Computed values

compound & symmetry & system & theory & remark & result & experiment \\
\hline
RbBaSnNbO6 & No. 129 & - & r2SCAN & - & mass per unit volume 6.44 g/cm^3; E_compound − E_competing phases 5 meV atom⁻¹; E_coh 5.56 eV/atom & - \\
Be2Si9S20 & P-42m & - & HSE06 & - & calculated minimum direct band gap 3.62 eV; mass per unit volume 2.07 g/cm^3; E_compound − E_competing phases 44 meV atom⁻¹ & - \\
TlBaAg2Cu2Se4 (110) & No. 35 & - & r2SCAN & - & electron work function 4.88 eV & - \\
LiNiSbO4 & No. 26 & - & r2SCAN+U & - & volume per atom 10.6 Å³ per atom & - \\
PtAlO2 & No. 166 & - & r2SCAN & - & formation energy per atom -2.20 eV/atom & - \\
Li2C6H2O4·2H2O & No. 12 & - & HISS & - & calculated HISS band gap 2.82 eV; offset of the lowest direct gap above the band gap calculated with HISS 0.01 eV & - \\
CsAg3S2 & No. 164 & - & r2SCAN & - & volume per atom 31.4 Å³ per atom & CsAg3S2 (C2/m): volume 24.09 Å³/atom (diffraction) \\
Li2Al4Te7 & C2 & - & r2SCAN & - & mass per unit volume 4.16 g/cm^3; E_coh 3.31 eV/atom & - \\
CsHgBr3 (221) & No. 221 & - & r2SCAN+rVV10 & perhaps lowered by a distortion & E_surf 0.23 J/m² & - \\
Gd2WO6 & No. 19 & - & r2SCAN & - & highest longitudinal piezoelectric charge constant 2.3 pC/N; largest e_33 over all crystal orientations 0.26 C/m2; highest e31,f of a substrate-clamped film 0.68 C/m2; hydrostatic piezoelectric strain constant 0.0 pC/N; max. piezoelectric shear coefficient d_shear 11.3 pC/N & - \\
Pb3Bi2Te6 (10-12) & No. 151 & - & r2SCAN+rVV10 & - & E_surf 0.39 J/m² & - \\
molybdenum & - & - & r2SCAN & - & mass per unit volume 10.19 g/cm^3; E_compound − E_competing phases 2 meV atom⁻¹; E_coh 5.63 eV/atom; DOS at E_F 0.55 per eV per atom & density 10.22 g/cm³ (bcc, 293 K), cohesive energy 6.88 eV per atom (heat of sublimation) \\
Sr3MnV2O8 & No. 26 & double counting: following, bands: pbesol, kelvin: 600 & PBEsol+DMFT at 600 K & with mostly assumed scattering & paramagnetic-state power factor at 600 K from dynamical mean-field theory 0.5 μW/(cm K²); electronic thermal conductivity κ_e in the paramagnetic state at 600 K from DMFT 4.7 W/(m K) & - \\
zirconia & No. 137 & - & a learned potential, harmonic, on a structure that the potential relaxed and DFT didn't & - & lowest Γ-point optical phonon frequency from a machine-learned potential (negative if imaginary) 147 cm^-1; highest Γ-point phonon frequency without LO-TO splitting (machine-learning potential) 672 cm^-1; MLIP-predicted frequency of the softest cell-doubling mode (negative for an unstable mode) 66 cm^-1; wavenumber of the largest imaginary mode from a machine-learned force field (written as negative, 0 if absent) 0 cm^-1; MLIP maximum phonon frequency 887 cm^-1; mean phonon frequency ⟨ω⟩ (MLIP) 381 cm^-1 & highest zone-centre phonon 648 cm⁻¹ (tetragonal, powder, Raman spectroscopy) \\
α-NF3 & Pnma & (101) surface & r2SCAN+rVV10 & - & E_surf 0.08 J/m² & - \\
ZrSi2-type hafnium disilicide & - & - & Meep, on r2SCAN+D4 & - & WGP extinction ratio at 365 nm 42.4 dB; wire-grid polarizer transmittance at 365 nm 62 % & - \\
FeGaN2 & No. 122 & - & r2SCAN+rVV10 & - & shear modulus G 79 GPa; modulus of elasticity 208 GPa & - \\
B1 hafnium nitride & - & - & r2SCAN & - & net magnetization 0.00 μ_B/atom & - \\
CaYHf2N4 & No. 74 & - & r2SCAN & - & volume per atom 12.8 Å³ per atom & - \\
MnCoNi6 & No. 225 & - & r2SCAN & - & net magnetization 1.22 μ_B/atom & - \\
BaSr2HgHf2Zr2O12 & No. 5 & temperature: 300 & HSE06 & - & maximum directional lattice thermal conductivity κ_lat at T = 300 K with the HSE06 hybrid functional 1.84 W/(m K); average lattice thermal conductivity without isotope scattering at 300 K from the Boltzmann transport equation using HSE06 1.59 W/(m K); four-phonon scattering fraction for heat-carrying phonons at 300 K (BTE, HSE06) 14.7 %; MFP below which phonons contribute 50% of κ_lat at 300 K (HSE06, BTE) 3.5 nm; a-axis lattice thermal conductivity at 300 K (BTE, HSE06) 1.84 W/(m K); κ_L along b at 300 K (BTE, HSE06) 1.41 W/(m K) & - \\
indium phosphide & - & - & HSE06 & or more & minimum vertical separation between the two lowest conduction bands near the CBM (HSE06) 3 eV & - \\
TlCu2SbS4 & No. 20 & - & HSE06 & - & calculated minimum direct band gap 1.18 eV; calculated band gap with SOC 1.08 eV; mass per unit volume 5.45 g/cm^3; E_compound − E_competing phases 26 meV atom⁻¹ & - \\
ordered Ga0.5Al0.5F3 & No. 148 & temperature: 300 & r2SCAN & - & c-axis lattice thermal conductivity at 300 K from the Boltzmann transport equation with r2SCAN 15.60 W/(m K) & - \\